Computed values

According to r²SCAN+U, SrFe2O4 (space group P21/c) has a ΔH_f of -2.16 eV atom⁻¹.

At the DFT (r2SCAN) level, cubic Al12AuY4 (space group Im-3m) shows a ΔH_f of -0.50 eV atom⁻¹.

According to DFT (r2SCAN), cubic PtCr3 (space group Pm-3n) has a ΔH_f of -0.15 eV atom⁻¹.

According to DFT (r2SCAN), tetragonal CrTi10Sb5 (space group I422) has a ΔH_f of -0.50 eV atom⁻¹.

At the r²SCAN+U+rVV10 level, monoclinic V2Cu5O10 (space group P2_1/c) shows a ΔH_f of -1.43 eV atom⁻¹.

At the r²SCAN+rVV10 level, monoclinic AsSe2 (space group C2) shows a ΔH_f of -0.10 eV atom⁻¹.

According to DFT (r2SCAN), cubic GaZnMn6N2 (space group Fm-3m) has a ΔH_f of -0.39 eV atom⁻¹.

At the r²SCAN+U level, delafossite CuFeO2 (space group R-3m) shows a ΔH_f of -1.27 eV atom⁻¹. Experimentally, it has a formation enthalpy of -512.9 kJ/mol (298 K, Kubaschewski's thermochemical tables).

According to DFT (r2SCAN), cubic Laves phase Pt2La has a ΔH_f of -1.16 eV atom⁻¹.

According to hybrid DFT (HSE06), trigonal BaTa2O6 (barium metatantalate) (space group P-31m) has a ΔH_f of -3.12 eV atom⁻¹.

At the r²SCAN+U level, CuB4O7 (space group Cmcm) shows a ΔH_f of -2.35 eV atom⁻¹.

According to DFT (r2SCAN), Ag3BiTe3 (space group R-3) has a ΔH_f of -0.13 eV atom⁻¹.

According to DFT (r2SCAN), brownmillerite Sr2In2O5 (space group Ima2) has a ΔH_f of -2.37 eV atom⁻¹.

At the r²SCANh level, tetragonal PbO (plumbous oxide) (space group P4/nmm) shows a ΔH_f of -1.22 eV atom⁻¹. As measured, it has a formation enthalpy of -219.4 kJ/mol, or -1.137 eV/atom (litharge, 298.15 K).

At the DFT (r2SCAN) level, triclinic Al3Ba3N5 (space group P-1) shows a ΔH_f of -1.17 eV atom⁻¹.

According to DFT (r2SCAN), Gd2CoAl4Sn2 (space group I4/mmm) has a ΔH_f of -0.55 eV atom⁻¹.

At the r²SCAN+rVV10 level, monoclinic As2TeSe2 (space group P2_1/c) shows a ΔH_f of -0.10 eV atom⁻¹.

At the r²SCAN+U level, tetragonal HfCrF6 (space group I4/mmm) shows a ΔH_f of -3.54 eV atom⁻¹.

According to DFT (r2SCAN), cubic ZnTi3O (space group Pm-3m) has a ΔH_f of -1.24 eV atom⁻¹.

At the DFT (r2SCAN) level, LiCaP (space group P-6m2) shows a ΔH_f of -1.04 eV atom⁻¹.

At the DFT (r2SCAN) level, triclinic As2S5 (diarsenic pentasulfide) (space group P-1) shows a ΔH_f of -0.03 eV atom⁻¹. In experiments on As2S5 (phase not stated), the formation enthalpy is -0.217 eV/atom (298 K).

At the DFT (r2SCAN) level, cubic Sn2K2O3 (space group I2_13) shows a ΔH_f of -1.59 eV atom⁻¹.

At the DFT-PBEsol level, Ti2Cu3 (space group P4/nmm) shows a ΔH_f of -0.13 eV atom⁻¹. Experiment gives it a formation enthalpy of -46.8 kJ/mol (calorimetry).

According to DFT (r2SCAN), rhombohedral CdMgO2 (space group R-3m) has a ΔH_f of -2.06 eV atom⁻¹.